Simulation summary

Within DFT-HSE06, WSc7Bi7Sr16BaO48 (space group P-1, No. 2) is found to have a formation energy of -2.48 eV per atom.

Experiment gives PbRh (P6/mmm) a formation enthalpy of -33 kJ/mol (high-temperature direct synthesis calorimetry). Within r2SCAN+rVV10, CoSn-type PbRh is found to have a formation energy of -0.14 eV per atom.

Within r2SCAN+rVV10, LuTe3 (space group P-1) is found to have a formation energy of -0.86 eV per atom.

Within DFT-r2SCAN, AuV3C2 (space group P-3m1, No. 164) is found to have a formation energy of -0.51 eV per atom.

Mn4Cu2TeSe6S (space group R-3m, No. 166) was studied in DFT-r2SCAN, where its formation energy equals -0.61 eV per atom.

Within DFT-r2SCAN, CaLa8Ru27Si17C (space group Cm) is found to have a formation energy of -0.63 eV per atom.

Within DFT-r2SCAN, Re3MoCu5Te16 (space group P-42m, No. 111) is found to have a formation energy of 0.06 eV per atom.

TaSnBaTlO6 (space group F-43m, No. 216) was studied in DFT-HSE06, where its formation energy equals -2.25 eV per atom.

When Rh2O3 (phase not stated) is measured, the formation enthalpy is -91.5 kcal/mol (298 K). corundum-type rhodium(III) oxide was studied in DFT-HSE06, where its formation energy equals -0.88 eV per atom.

Al2InZr (space group I4/mmm, No. 139) was studied in DFT-r2SCAN, where its formation energy equals -0.35 eV per atom.

MgLaSrSbO6 (space group P21, No. 4) was studied in DFT-HSE06, where its formation energy equals -2.68 eV per atom.

Within r2SCAN+rVV10, SnRbGeSiP3 (space group C2/m, No. 12) is found to have a formation energy of -0.29 eV per atom.

Mn4SrS5 (space group R-3m, No. 166) was studied in r2SCAN+rVV10, where its formation energy equals -1.31 eV per atom.

Ca2SrO3 (space group Fddd, No. 70) was studied in DFT-r2SCAN, where its formation energy equals -3.11 eV per atom.

Within r2SCAN+U, Hg2Ti3Ta2O13 (space group C2/c) is found to have a formation energy of -2.67 eV per atom.

Ga3ZnCdAs3Se2 (space group Cm, No. 8) was studied in r2SCAN+rVV10, where its formation energy equals -0.55 eV per atom.

Within r2SCAN+U, Ruddlesden–Popper Fe2Sr3O5F2 is found to have a formation energy of -2.86 eV per atom.

Within DFT-r2SCAN, Ca3Sr2C3P2 (space group Pnma, No. 62) is found to have a formation energy of -0.76 eV per atom.

Within DFT-r2SCAN, wakefieldite (yttrium orthovanadate) is found to have a formation energy of -3.30 eV per atom.

Tl2TiO3 (space group P21) was studied in DFT-r2SCAN, where its formation energy equals -2.05 eV per atom.

Within DFT-r2SCAN, Pt2Fe5 (space group I4/mmm, No. 139) is found to have a formation energy of -0.14 eV per atom.

GeSeS (space group C2/c) was studied in r2SCAN+D4, where its formation energy equals -0.35 eV per atom.

Measurements on InSb (cubic, F-43m) find a formation enthalpy of -30.5 kJ/mol (298 K). Within r2SCAN+rVV10, wurtzite InSb (space group P63mc) is found to have a formation energy of -0.19 eV per atom.

Within DFT-r2SCAN, Pt7Tc2 (space group C2/m, No. 12) is found to have a formation energy of -0.13 eV per atom.

TiAsTe4 (space group Cm) was studied in r2SCAN+D4, where its formation energy equals -0.39 eV per atom.

Within r2SCAN+rVV10, Rb5LaBi4Te10 (space group C2/m) is found to have a formation energy of -0.93 eV per atom.

Within DFT-HSE06, AgLuSe2 (space group Pnma, No. 62) is found to have a formation energy of -1.36 eV per atom.

W2LaBa2N6 (space group I4/mmm, No. 139) was studied in DFT-r2SCAN, where its formation energy equals -1.15 eV per atom.

Within DFT-r2SCAN, Al3Y6LiSe14 (space group P3, No. 143) is found to have a formation energy of -1.76 eV per atom.

Within r2SCANh, Co2Y2CaSi3O12 (space group I41/acd, No. 142) is found to have a formation energy of -3.06 eV per atom.

Experiment gives Zn3N2 (cubic, Ia-3) a formation enthalpy of -23 kJ/mol. Within DFT-r2SCAN, Zn3N2 (zinc nitride) (space group R-3m, No. 166) is found to have a formation energy of 0.01 eV per atom.

Within r2SCAN+D4, Bi17Se4 (space group R-3m, No. 166) is found to have a formation energy of -0.11 eV per atom.